Calculations on rhombohedral iron sulfide FeS (R32, no. 155) with r2SCAN yield an average volume per atom of 15 Å3/atom. Experimentally, FeS (P-62c) has a volume of 15.09 Å³/atom (diffraction).
With r2SCAN, we obtain for orthorhombic Sr2Mn3PN3 (Imm2, no. 44) an average volume per atom of 16 Å3/atom.
With PBE, we obtain for monoclinic Ca4GdO(BO3)3 (Cm, no. 8) an average volume per atom of 13 Å3/atom. When it is measured, the volume is 12.49 Å³/atom (diffraction).
With r2SCAN+rVV10, we obtain for SrThF6 (I41/a) an average volume per atom of 16 Å3/atom.
Calculations on trigonal barium hafnium tungsten oxide BaHfWO6 (P312, no. 149) with r2SCAN yield an average volume per atom of 16 Å3/atom.
With r2SCAN, we obtain for Ti2N2ICl (Pmmn) an average volume per atom of 19 Å3/atom.
With r2SCAN, we obtain for Ca3Al2P4 (C2/c) an average volume per atom of 22 Å3/atom.
Calculations on monoclinic sodium iron oxide NaFe3O5 (C2/m, no. 12) with r2SCAN yield an average volume per atom of 11 Å3/atom.
With r2SCANh, we obtain for triclinic strontium beryllium oxide SrBe4O5 (P1, no. 1) an average volume per atom of 10 Å3/atom.
Calculations on triclinic LiClO4 (P-1, no. 2) with r2SCAN+rVV10 yield an average volume per atom of 12 Å3/atom. In the lab, LiClO4 (Pnma) shows a volume of 12.05 Å³/atom (diffraction).
With r2SCANh, we obtain for tetragonal MoSiN2 (I-42d, no. 122) an average volume per atom of 11 Å3/atom.
Calculations on monoclinic Li2CO3 (C2/m, no. 12) with r2SCAN+rVV10 yield an average volume per atom of 10 Å3/atom. As measured, Li2CO3 (C2/c) has a volume of 9.74 Å³/atom (diffraction).
With r2SCAN, we obtain for monoclinic thallium tin sulfide Tl2SnS3 (C2/m, no. 12) an average volume per atom of 28 Å3/atom. Experimentally, it has a volume of 27.15 Å³/atom (diffraction).
With r2SCAN, we obtain for tetragonal UCoBN (P4/nmm, no. 129) an average volume per atom of 11 Å3/atom.
With r2SCAN, we obtain for monoclinic manganese iron oxide MnFeO3 (Cm, no. 8) an average volume per atom of 13 Å3/atom.
Calculations on cubic Ta-Hg compound TaHg (Pm-3m, no. 221) (spin polarisation off) with r2SCAN yield an average volume per atom of 19 Å3/atom.
Calculations on Mg3Rh (P-1) with r2SCAN yield an average volume per atom of 18 Å3/atom. In the lab, Mg3Rh (P63cm) shows a volume of 18.62 Å³/atom (diffraction).
With r2SCAN, we obtain for Ti3BC (R-3m) an average volume per atom of 12 Å3/atom.
With PBE, we obtain for tetragonal Rb-Au compound RbAu (I4_1md, no. 109) an average volume per atom of 44 Å3/atom. Experiment gives RbAu (Pm-3m) a volume of 34.41 Å³/atom (293 K, diffraction).
Calculations on LiLaSiO4 (Pbcn) with HSE06 yield an average volume per atom of 12 Å3/atom.
Calculations on orthorhombic Mn-Pd compound MnPd2 (Pnma, no. 62) with r2SCAN yield an average volume per atom of 15 Å3/atom.
With PBE, we obtain for orthorhombic Rh-Pd-Pb compound RhPd8Pb (Amm2, no. 38) an average volume per atom of 16 Å3/atom.
With r2SCAN, we obtain for tetragonal beryllium gallium tin arsenide BeGa2SnAs4 (I-4, no. 82) an average volume per atom of 23 Å3/atom.
Calculations on MnCoB2 (P21/m) with PBE yield an average volume per atom of 8 Å3/atom.